First-principles data

| Formula | Space group | Case | Theory | Remark | WF [eV] | measured |
|---|---|---|---|---|---|---|
| IrRuMgGe | F-43m | (110) surface, film 8.5 angstroms in thickness | LDA | - | 4.5 | - |
| ZnPtBa | P-6m2 | (11-20) surface, film 4.4 angstroms in thickness | PBEsol | - | 2.7 | - |
| K2NiF4-type CoK2F4 | - | (001) surface, film 19.6 angstroms in thickness | PBEsol | - | 2.7 | - |
| Ga2Mo2Hf | P4/mbm | (100) surface, film 10.3 angstroms in thickness | vdW-DF3-opt1 | - | 4.5 | - |
| IrYSi3 | I4mm | (100) surface, film 8.3 angstroms in thickness | HSE12s | - | 4.3 | - |
| Pt2RhGe4 | C2/m | (010) surface, film 6.7 angstroms in thickness | r²SCAN | - | 4.5 | - |
| FeTi4 | I4/m | (100) surface, film 7.1 angstroms in thickness | HISS | - | 3.5 | - |
| Sn3In | P63/mmc | (0001) surface, film 8.2 angstroms in thickness | HSE06 | - | 3.7 | - |
| AlCo2Si | - | (110) surface slab, ~8 Å thick, indexed on the ordered crystal's axes, outermost Al replaced by Ga | HSE06 | doubtful | 4.7 | - |
| AgPd4 | R-3m | (10-11) surface, film 9.5 angstroms in thickness | BEEF-vdW | - | 5.1 | - |
| TiZrSe2Te2 | - | freestanding sheet | r2SCAN+D3(BJ) | - | 5.1 | - |
| Co3Ge2 | R-3m | (10-11) surface, 4.2 Å film | PBEsol | - | 4.7 | - |
| Sn4InCu2Au | P-3m1 | (10-10) surface, film 11.3 angstroms in thickness | HSE03 | - | 4.1 | - |
| Mg7InSn2 | I4/mmm | (100) surface, 4.8 Å film | MS-B86bl | - | 3.6 | - |
| VSe2 | P63/mmc | freestanding sheet, 2-layer | HSE06+D3(BJ) | doubtful | 5.5 | VSe2 (P-3m1): work function 5 eV (film, 1 layer, 300 K, synchrotron photoemission) |
| MoWTa | Fmm2 | (100) surface, film 7.9 angstroms in thickness | r2SCAN+rVV10 | - | 4.2 | - |
| Au2Ba3Ge4 | C2/m | (110) surface, film 8.3 angstroms in thickness | HSE06 | - | 3.1 | - |
| Al2CuNi | Fm-3m | (110) surface, film 6.2 angstroms in thickness | HSE06 | doubtful | 4.7 | - |
| Ni2Ti | P63/mmc | (10-10) surface, film 4.1 angstroms in thickness | PBEsol | - | 4.1 | - |
| B19 TiPt | Pmma | (110) surface, 8.2 Å film | r2SCAN+SOC | - | 4.3 | - |
| Rh4Cr3 | I4/mmm | (100) surface, film 3.9 angstroms in thickness | r2SCAN+rVV10 | - | 4.4 | - |
| ScNb2O6 | P21/c | (001) surface, 8.5 Å film | PBEsol | - | 4.4 | - |
| Sn2Pd4MgSr | R-3m | (11-20) surface, film 6.8 angstroms in thickness | HSE12s | - | 3.8 | - |
| CoPTe | P21/c | (010) surface, film 11.5 angstroms in thickness | LDA | - | 5.0 | - |
| Rh2Zr | - | (100) surface slab, ~11 Å thick, outermost Rh replaced by As | HSE06 | - | 4.0 | - |
| Nb2HfGe | - | (001) surface slab, ~8 Å thick, indexed on the ordered crystal's axes, outermost Nb replaced by Ta | HSE12s | - | 4.4 | - |
| MnPt2Se6 | - | neutral Se vacancy (next to 1 Mn and 2 Pt) in a sheet, 27-atom cell | r2SCAN+rVV10 | - | 5.4 | - |
| YIn6 | P4/nbm | (101) surface, 7.7 Å film | PBEsol | - | 4.2 | - |
| RhTa5 | Cmmm | (010) surface, film 6.8 angstroms in thickness | MS-PBEl | - | 4.7 | - |
| PtU | R-3m | (11-20) surface, film 5.7 angstroms in thickness | PBEsol+SOC | - | 3.7 | - |
| Zn4PdHf | P4/mmm | (101) surface, film 11.5 angstroms in thickness | LDA | - | 4.4 | - |
| Ir2Ti2Mg | - | (101) surface slab, ~11 Å thick, indexed on the ordered crystal's axes, outermost Ir replaced by Rh | HSE03 | - | 3.7 | - |